Simulation summary

We ran hybrid DFT (HSE06) on Ca3La2Te2O12 (space group P2_1/c) and found that its calculated minimum vertical gap between the valence and conduction bands is 5.47 eV.
We ran DFT (r2SCAN) on N-Nb2O5 (space group C2/m) and found that its calculated minimum vertical gap between the valence and conduction bands is 2.57 eV. When Nb2O5 (orthorhombic T-phase, Pbam) is measured, the band gap is 3.42 eV (powder, UV-vis spectroscopy).
We ran hybrid DFT (HSE06) on CaBi4Ti4O15 (space group Cmc2_1) and found that its calculated minimum vertical gap between the valence and conduction bands is 4.04 eV. Experimentally, it has a band gap of 3.36 eV.
We ran HSE06+D3 on Cd5Zn(OH)S5Cl (space group Pm) and found that its calculated minimum vertical gap between the valence and conduction bands is 2.41 eV and its calculated band gap including spin-orbit coupling is 2.39 eV.
When Mg10Ga2O13 (space group P-1) (no spin) is calculated with DFT (r2SCAN), the calculated minimum vertical gap between the valence and conduction bands is 4.95 eV.
When Sr2Bi2O7 (space group Imma) is calculated with hybrid DFT (HSE06), the calculated minimum vertical gap between the valence and conduction bands is 1.86 eV and the calculated band gap including spin-orbit coupling is 1.75 eV.
We ran hybrid DFT (HSE06) on ordered Ge0.375Si0.625 (space group P-3m1) and found that its calculated minimum vertical gap between the valence and conduction bands is 0.92 eV and its calculated band gap including spin-orbit coupling is 0.37 eV.
We ran hybrid DFT (HSE06) on Ta2WMo2O14 (space group C2/m) and found that its calculated minimum vertical gap between the valence and conduction bands is 3.40 eV and its calculated band gap including spin-orbit coupling is 3.26 eV.
We ran r2SCAN+U on Ni2Mn5O12 (space group P2/m) and found that its calculated minimum vertical gap between the valence and conduction bands is 2.08 eV.
When Na2BaCuGaSi3 (space group Pmn21) is calculated with hybrid DFT (HSE06), the calculated minimum vertical gap between the valence and conduction bands is 0.82 eV and the calculated band gap including spin-orbit coupling is 0.76 eV.
We ran hybrid DFT (HSE06) on Ga2Cr(BO3)3 (space group C2/c) and found that its calculated minimum vertical gap between the valence and conduction bands is 4.78 eV, its mass density is 4.74 g cm⁻³ and its E_compound − E_competing phases is 0 meV atom⁻¹.
We ran hybrid DFT (HSE06) on TiWFe2Os2Al2 (space group I-42d) and found that its calculated minimum vertical gap between the valence and conduction bands is 0.61 eV and its calculated band gap including spin-orbit coupling is 0.59 eV.
We ran hybrid DFT (HSE06) on BiGa2S4 (space group P4/nnc) and found that its calculated minimum vertical gap between the valence and conduction bands is 3.44 eV and its calculated band gap including spin-orbit coupling is 2.40 eV.
We ran hybrid DFT (HSE06) on SmNb3O9 (space group Pna21) (remark: 4f levels left out) and found that its calculated minimum vertical gap between the valence and conduction bands is 3.62 eV.
When PbO (space group Ibam) is calculated with r2SCAN+rVV10, the calculated minimum vertical gap between the valence and conduction bands is 2.69 eV. In experiments on PbO (P4/nmm), the smallest direct gap is 2.84 eV (300 K, optical absorption).
When Gd3TiO6 (space group Ia-3) is calculated with hybrid DFT (HSE06), the calculated minimum vertical gap between the valence and conduction bands is 2.24 eV and the calculated band gap including spin-orbit coupling is 2.04 eV.
When Mg3VS4 (space group R-3m) is calculated with hybrid DFT (HSE06), the calculated minimum vertical gap between the valence and conduction bands is 2.78 eV.
We ran r2SCANh on CsScTeSe (space group P-3m1) and found that its calculated minimum vertical gap between the valence and conduction bands is 1.76 eV, its calculated band gap including spin-orbit coupling is 0.93 eV, its mass density is 4.92 g cm⁻³ and its E_compound − E_competing phases is 34 meV atom⁻¹.
When LuSbO3 (space group Pnma) is calculated with hybrid DFT (HSE06), the calculated minimum vertical gap between the valence and conduction bands is 3.84 eV and the calculated band gap including spin-orbit coupling is 3.59 eV.
When geikielite (MgTiO3) (space group R-3) is calculated with hybrid DFT (HSE06), the calculated minimum vertical gap between the valence and conduction bands is 5.39 eV, the mass density is 3.92 g cm⁻³ and the E_compound − E_competing phases is -9 meV atom⁻¹. Experiment gives it a band gap of 3.7 eV (298 K) and a density of 3.84 g/cm³ (rhombohedral).
We ran hybrid DFT (HSE06) on BeScB3O7 (space group C2221) and found that its calculated minimum vertical gap between the valence and conduction bands is 6.34 eV, its mass density is 3.43 g cm⁻³ and its E_compound − E_competing phases is 36 meV atom⁻¹.
We ran hybrid DFT (HSE06) on LiCuSi2B12 (space group P-1) and found that its calculated minimum vertical gap between the valence and conduction bands is 2.48 eV.
When Bi2S3 (space group P-3c1) is calculated with hybrid DFT (HSE06), the calculated minimum vertical gap between the valence and conduction bands is 1.41 eV. In the lab, Bi2S3 (Pnma) shows a smallest direct gap of 1.7 eV (electrodeposited film).
We ran hybrid DFT (HSE06) on BiSbSe2S (space group P-6m2) and found that its calculated minimum vertical gap between the valence and conduction bands is 0.99 eV and its calculated band gap including spin-orbit coupling is 0.59 eV.